C54 RuAl$_{2}$, (100) slab, 10.6 Å film
functional: SCAN
WF: 4.66 eV

Hf$_{6}$In$_{5}$Sb in Cmmm, (010) slab, 13.2 Å film
functional: PBEsol
density of states N(E) averaged over approximately E$_{F}$ ± 0.2 eV: 0.697 states/eV per atom

AgGaTe$_{2}$ in I-42d, aluminum-for-silver substitution, 1 in 8
functional: HSE06
remark: doubtful: it includes the strain energy of another functional's geometry
substitution energy E$_{sub}$: 1.69 eV

HfNiSi in R-3m
functional: HSE06
calculated electronic band gap: 0.34 eV

CdHg3Se2Te2 in R3m, (11-20) surface, 8.9 Å film
functional: HSE06
remark: doubtful: it includes the strain energy of another functional's geometry
surface energy σ: 0.14 J/m^2

In3Ga5Te4Se4 in Pm, As substituting for Se (site 4 of 4), 1 in 8
functional: HSE06+D3(BJ)
calculated largest spacing between adjacent energy levels near the Fermi level: 0.704 eV
calculated energy of the lowest unoccupied state relative to the highest occupied state: 0.000 eV

MgZrIrIn in F-43m
functional: HSE06
calculated electronic band gap: 1.11 eV

Pt4S3Se3Te2 in Cm, sheet, 1 layer
functional: rVV10
calculated lowest direct band-gap energy E$_{dir}$: 0.366 eV

double perovskite Cs$_{2}$NaCeCl$_{6}$, rubidium-for-cesium substitution, 1 in 8
functional: PBEsol
calculated largest spacing between adjacent energy levels near the Fermi level: 3.527 eV
calculated energy of the lowest unoccupied state relative to the highest occupied state: 0.311 eV
observed: Cs2NaCeCl6 (Fm-3m): optical gap = 3.52 eV (nanostructure, UV-vis absorption)

MgV$_{2}$O$_{2}$F$_{8}$, neutral fluorine-site vacancy (site 2 of 3) in a sheet, 26-atom cell
functional: PBEsol
ionization potential (IP): 6.29 eV

TiHf$_{2}$NbO$_{8}$ in Cmmm, neutral oxygen-site vacancy (next to 2 Hf and 1 Ti), 24-atom cell, from the pure elements
functional: r2SCAN
remark: doubtful
E$_{form}$: 7.11 eV

InAl$_{8}$ in I4/mmm, neutral aluminum-site vacancy (next to 11 Al and 1 In), 27-atom cell
functional: PBEsol
remark: doubtful
density of states N(E) averaged over approximately E$_{F}$ ± 0.4 eV: 0.393 states/eV per atom

ordered Sn$_{0.75}$Si$_{0.25}$O$_{2}$ in P3m1
functional: r2SCAN
remark: doubtful: the cell and its end members may not have kept one structure
energy relative to the composition-weighted average of SiO$_{2}$ and SnO$_{2}$ in their P63/mmc forms: 47.19 meV atom⁻¹

Hf$_{2}$CoSn in P2$_{1}$/m
functional: PBEsol
remark: without LO-TO splitting
maximum zone-center phonon frequency (no LO-TO splitting): 224 cm^-1

Pb$_{2}$Cd$_{2}$SnSe$_{5}$ in R-3m, (11-20) slab, 4.2 Å film
functional: PBEsol
ionization potential (IP): 5.00 eV

Mo$_{4}$AlSi$_{3}$Ge$_{4}$ in Imm2
functional: HSE06
density of states N(E) averaged over approximately E$_{F}$ ± 0.4 eV: 0.262 states/eV per atom